Calculated properties

lanthanum borogermanate in P3_1, No. 144 by HSE06 -> calculated minimum direct band gap 6.10 eV, calculated E_gap with SO coupling 6.09 eV
ordered Cd0.2Zn0.8Se0.8S0.2 in Imm2, No. 44 by r2SCAN -> calculated minimum direct band gap 1.75 eV
LaPtAg in Cmcm, No. 63 by r2SCAN, intrinsic part, bands filled at 300 K -> collinear spin Hall conductivity from r2SCAN with spins parallel to the spin current 87 ħ/e S/cm, intrinsic spin Hall conductivity calculated with r²SCAN 257 ħ/e S/cm
NbRhSb (101) in Pnma, No. 62 by r2SCAN -> work function Φ 4.15 eV
Sr2Ag3In in Cm, No. 8 by r2SCAN -> E_form -0.34 eV atom⁻¹
LuInO3 in Ibca, No. 73, temperature: 300 by r2SCAN -> maximum directional lattice thermal conductivity at 300 K from the Boltzmann transport equation with r2SCAN 10.97 W/m·K, isotopically pure average lattice thermal conductivity at 300 K (r2SCAN, BTE) 10.35 W/m·K, proportion of heat-carrying phonon scattering due to four-phonon interactions in an r2SCAN BTE calculation at 300 K 3.2 %, κ-weighted median phonon MFP (r2SCAN, BTE, 300 K) 113.1 nm, lattice thermal conductivity κa at 300 K from r2SCAN BTE calculations 10.97 W/m·K, BTE-calculated b-direction phonon thermal conductivity κph at 300 K in r2SCAN 10.39 W/m·K
A15 Ta3Au in Pm-3n by r2SCAN -> modulus of rigidity (G) 83 GPa, modulus of elasticity in tension 220 GPa
Nb2NiSi2 in Immm by r2SCAN with the coupling to phonons -> Sommerfeld coefficient γ (r2SCAN, SOC-corrected where applicable) 3.27 mJ/(mol K²)
titanium monosulfide in P-6m2, No. 187 by r2SCAN+rVV10 -> modulus of rigidity (G) 110 GPa, modulus of elasticity in tension 266 GPa
InSe2 in C2/m by strained cells' stresses (r2SCAN+rVV10) -> longitudinal elastic stiffness given to AMSET 54 GPa
AgIn2AsS2 in I-4m2 by HSE06 with spin-orbit coupling where it matters, averaged at 300 K, over all directions -> HSE06 mean hole effective mass mh* 0.67 m_0
silver bismuth tungstate in C2/m, No. 12, gap: own, wavelength: 589, thickness: 500 by r2SCAN with independent particles and r2SCANh's gap, at 589 nm -> n at 589 nm (for ħω < direct Eg) 2.36, optical birefringence at λ = 589 nm (provided ħω is below the direct bandgap) 0.130
CaW2O6 in Pnma by r2SCANh (remark: the magnetic order is undecided) -> net magnetization 0.12 Bohr magnetons per atom
β-yttrium disilicate by r2SCAN -> average volume per atom 13.0 Å³/atom; vs expt.: volume 12.92 Å³/atom (280 K, diffraction)
GaSb3O6 in Cmc21, (010) surface by r2SCAN -> E_surf 0.10 J/m²
NdScSi in I4/mmm by r2SCAN+rVV10 -> modulus of rigidity (G) 50 GPa, modulus of elasticity in tension 122 GPa
Lu2MoO6 in C2/c, No. 15 by r2SCANh -> calculated Eg 2.99 eV
pyrite-type CdSe2 in Pa-3, temperature: 600, bands: hse06, carriers: holes, doping: 19 by phonons at Γ and the response to a field (r2SCAN+rVV10) -> AMSET input static dielectric constant ε0 15.5, effective energy of the polar optical phonons 18 meV
zinc-blende indium arsenide in F-43m, No. 216 by r2SCAN -> E_form -0.39 eV atom⁻¹; vs expt.: formation enthalpy -58.6 kJ/mol (298 K)
chalcopyrite lithium gallium telluride in I-42d, No. 122 by HSE06 with spin-orbit coupling where it matters, at 300 K -> HSE06 density-of-states hole mass mdh 0.46 m_0
Tb3ThN4 in Cmmm, No. 65 by r2SCAN -> bulk elastic modulus 174 GPa
HgZn2Te3 in Imm2, No. 44, temperature: 300 by r2SCAN -> κL along c at 300 K (r2SCAN-BTE) 2.08 W/m·K
Pb2Se3 in P-3m1, No. 164 by rev-vdW-DF2 -> average volume per atom 28.0 Å³/atom
HfMo2 in Fd-3m by r2SCAN+rVV10 -> net magnetization 0.00 Bohr magnetons per atom
niobium oxytrifluoride in P2_12_12_1, No. 19 by r2SCAN+D4 -> net magnetization 0.00 Bohr magnetons per atom
Ca3Al2Ge3O12 garnet by r2SCANh -> calculated minimum direct band gap 5.53 eV, density ρ 4.39 g/cm^3, formation energy with respect to competing phases -53 meV/atom; vs expt.: optical gap 6.0 eV (garnet, approximate, absorption edge near 210 nm, diffuse reflectance), density 4.37 g/cm³ (garnet, powder, buoyancy in n-octane)
stannite silver zinc tin sulfide by HSEsol -> optical dielectric constant 6.20, wavenumber of the lowest optical phonon at the Γ point 51 cm⁻¹, ω_max(Γ) with LO–TO splitting 370 cm⁻¹
CdBeO2 in I-42d by Boltzmann equation in r2SCAN -> off-diagonal fraction κOD/κL at 300 K (BTE, r2SCAN) 4.00 %, κph anisotropy ratio (max/min, 300 K, r2SCAN-BTE) 1.11, κ_lat along the lowest-conductivity axis (T = 300 K, BTE, r²SCAN) 8.26 W/m·K, average frequency-normalised phonon linewidth at 300 K (Boltzmann transport, r2SCAN) 1.70 %, average κL (r2SCAN, 300 K) 8.8 W/m·K
Cu2BeSnSe4 in I-4 by HSE06 -> calculated minimum direct band gap 1.30 eV, calculated E_gap with SO coupling 1.23 eV, density ρ 5.45 g/cm^3, formation energy with respect to competing phases -3 meV/atom
VMoB2 in Amm2, No. 38 by isotropic Eliashberg theory in r2SCAN -> superconducting transition temperature from isotropic Eliashberg theory 1.2 K
La3N2S in P-3m1, No. 164 by r2SCAN with the coupling to phonons -> Sommerfeld coefficient γ (r2SCAN, SOC-corrected where applicable) 4.18 mJ/(mol K²)
MgGeAs2 in I-42d, temperature: 300, mass of: Mg, mass: 112.4 by Boltzmann equation in r2SCAN+rVV10, with Mg's mass set to 112.4 -> directionally averaged κL at 300 K from the r2SCAN phonon BTE with one element's mass altered 9.95 W/m·K, r2SCAN Boltzmann-transport lattice thermal conductivity κl along the best-conducting direction at 300 K after mass substitution on one element 10.14 W/m·K, κ_lat along the lowest-conductivity axis (T = 300 K, BTE, r²SCAN, mass of one atomic species changed) 9.86 W/m·K, κ_lat anisotropy ratio (max/min) at 300 K from the r2SCAN phonon BTE with mass substitution on a single element 1.03, isotopically pure average lattice thermal conductivity at 300 K (r2SCAN, BTE, one element's mass changed) 10.31 W/m·K, mean relative phonon linewidth at 300 K (BTE, r2SCAN, one element's mass changed) 0.90 %